{"formula": "TiZrHfN₃", "sg": "#156", "case": "Bi_Hf defect, site fraction 1/4", "xc": "DFT (r2SCAN)", "unit-cell parameter a [Å]": 3.211, "unit-cell parameter c [Å]": 7.732, "average distance from the impurity site to the 6 nearest atoms [Å]": 2.378, "volume change per atom [%]": 3.900}
{"formula": "hexagonal copper monosulfide", "case": "P_S defect (5-fold site), site fraction 1/18", "xc": "DFT (PBEsol)", "unit-cell parameter a [Å]": 3.741, "unit-cell parameter c [Å]": 16.21, "average distance from the impurity site to the 5 nearest atoms [Å]": 2.193, "volume change per atom [%]": -0.044}
{"formula": "pyrite-type ruthenium disulfide", "sg": "#205", "xc": "DFT (r2SCAN)", "unit-cell parameter a [Å]": 5.631, "experiment": "a = 5.6 Å (pyrite, 298 K, X-ray diffraction)"}
{"formula": "ordered Ge₀.₂₅Si₀.₇₅", "sg": "#187", "xc": "DFT (PBEsol)", "unit-cell parameter a [Å]": 3.874, "unit-cell parameter c [Å]": 12.78}
{"formula": "ordered Cd₀.₂Hg₀.₈S", "sg": "#22", "xc": "DFT (PBE)", "unit-cell parameter a [Å]": 5.992, "unit-cell edge length b [Å]": 5.993, "unit-cell parameter c [Å]": 29.89, "density [g/cm³]": 6.652, "avg. NN distance rNN [Å]": 2.590, "average distance between Cd and its 4 nearest neighbours [Å]": 2.574}
{"formula": "sodium hexachloroniobate (NaNbCl₆)", "sg": "#14", "xc": "PBE+D3(BJ)", "unit-cell parameter a [Å]": 6.359, "unit-cell edge length b [Å]": 6.818, "unit-cell parameter c [Å]": 18.89, "density [g/cm³]": 2.666, "avg. NN distance rNN [Å]": 2.414, "angle between the a and c axes of the conventional cell [deg]": 91.09, "experiment": "a = 6.411, b = 6.911, c = 19.13 Å (powder XRD, on the paper's own axes)"}
{"formula": "lead selenide (PbSe)", "sg": "#63", "xc": "rev-vdW-DF2", "unit-cell parameter a [Å]": 4.282, "unit-cell edge length b [Å]": 11.99, "unit-cell parameter c [Å]": 4.473, "density [g/cm³]": 8.280, "avg. NN distance rNN [Å]": 2.846, "average interlayer distance d [Å]": 5.994, "experiment": "PbSe (cubic, Fm-3m): density 8.15 g/cm³"}
{"formula": "AlInO₃", "sg": "#12", "xc": "DFT (PBEsol)", "unit-cell parameter a [Å]": 12.84, "unit-cell edge length b [Å]": 3.175, "unit-cell parameter c [Å]": 5.927, "density [g/cm³]": 5.318, "avg. NN distance rNN [Å]": 1.848, "angle between the a and c axes of the conventional cell [deg]": 101.2}
{"formula": "inverse perovskite PbCa₃O", "xc": "DFT (PBE)", "unit-cell parameter a [Å]": 4.873, "density [g/cm³]": 4.929, "avg. NN distance rNN [Å]": 2.638, "average distance between Pb and its 12 nearest neighbours [Å]": 3.445, "experiment": "a = 4.847 Å (antiperovskite)"}
{"formula": "Cd2Hg2SeTe3", "sg": "R3m", "xc": "DFT (r2SCAN)", "unit-cell parameter a [Å]": 4.582, "unit-cell parameter c [Å]": 44.67}
{"formula": "Pd5InP", "sg": "P4/mmm", "case": "S substituting for P, 1 in 4", "xc": "DFT (r2SCAN)", "unit-cell parameter a [Å]": 3.966, "unit-cell parameter c [Å]": 6.955, "average distance from the impurity site to the 8 nearest atoms [Å]": 2.453, "volume change per atom [%]": 0.431}
{"formula": "GaSe", "sg": "P-6m2", "xc": "PBE+D3(BJ)", "unit-cell parameter a [Å]": 3.773, "unit-cell parameter c [Å]": 15.87, "experiment": "a = 3.743 Å (ε)"}
{"formula": "Na5Cl3Br2", "sg": "C2/m", "xc": "DFT (PBEsol)", "unit-cell parameter a [Å]": 12.82, "unit-cell edge length b [Å]": 5.756, "unit-cell parameter c [Å]": 9.077, "density [g/cm³]": 2.668, "avg. NN distance rNN [Å]": 2.813, "angle between the a and c axes of the conventional cell [deg]": 134.9}
{"formula": "CdMgTe2", "sg": "P3m1", "xc": "DFT (PBE)", "unit-cell parameter a [Å]": 4.643, "unit-cell parameter c [Å]": 7.577}
{"formula": "NbSiC₂", "sg": "#186", "xc": "DFT (LDA)", "unit-cell parameter a [Å]": 3.168, "unit-cell parameter c [Å]": 11.02}
{"formula": "magnesium metastannate (MgSnO₃)", "case": "slab model of the (0001) surface, thickness: approx. 10 Å", "xc": "DFT (PBE)", "unit-cell parameter a [Å]": 5.330, "avg. NN distance rNN [Å]": 2.010, "vertical distance between the top and bottom atoms [Å]": 7.636}
{"formula": "silicon (Si)", "xc": "DFT (PBEsol)", "unit-cell parameter a [Å]": 5.437, "experiment": "a = 5.431 Å (crystalline)"}
{"formula": "ordered Ga₀.₃₇₅Al₀.₆₂₅N", "sg": "#8", "case": "C_N defect (site 4 of 8), 6.25% C doping", "xc": "DFT (LDA)", "unit-cell parameter a [Å]": 21.03, "unit-cell edge length b [Å]": 3.120, "unit-cell parameter c [Å]": 5.396, "average distance from the impurity site to the 4 nearest atoms [Å]": 1.942, "volume change per atom [%]": 1.038}
{"formula": "WMo3Se2Te6", "sg": "P3m1", "xc": "rVV10", "unit-cell parameter a [Å]": 3.535, "unit-cell parameter c [Å]": 27.97}
{"formula": "silicon carbide (SiC)", "sg": "#194", "xc": "DFT (PBEsol)", "unit-cell parameter a [Å]": 2.859, "unit-cell parameter c [Å]": 4.744, "density [g/cm³]": 3.965, "avg. NN distance rNN [Å]": 2.033, "minimum atomic pair distance r_min [Å]": 2.033, "experiment": "SiC (4H, P63mc): density 3.21 g/cm³"}
{"formula": "cubic titanium pyrophosphate", "sg": "#205", "xc": "DFT (PBEsol)", "unit-cell parameter a [Å]": 8.163, "experiment": "a = 7.8 Å (K6_1)"}
{"formula": "1T-tantalum disulfide", "xc": "PBE+D3(BJ)", "unit-cell parameter a [Å]": 3.328, "unit-cell parameter c [Å]": 5.783, "density [g/cm³]": 7.337, "avg. NN distance rNN [Å]": 2.466, "average interlayer distance d [Å]": 5.783, "experiment": "a = 3.35, c = 5.86 Å (α, CdI2 type), density 7.1 g/cm³ (1s, pycnometry)"}
{"formula": "WGeSi", "sg": "#107", "xc": "DFT (PBEsol)", "unit-cell parameter a [Å]": 3.256, "unit-cell parameter c [Å]": 7.997, "density [g/cm³]": 11.15, "avg. NN distance rNN [Å]": 2.621, "average distance between W and its 10 nearest neighbours [Å]": 2.657}
{"formula": "Si₄H", "case": "two-dimensional (2D) nanosheet", "xc": "DFT (PBEsol)", "unit-cell parameter a [Å]": 3.827, "vertical distance between the top and bottom atoms [Å]": 13.26}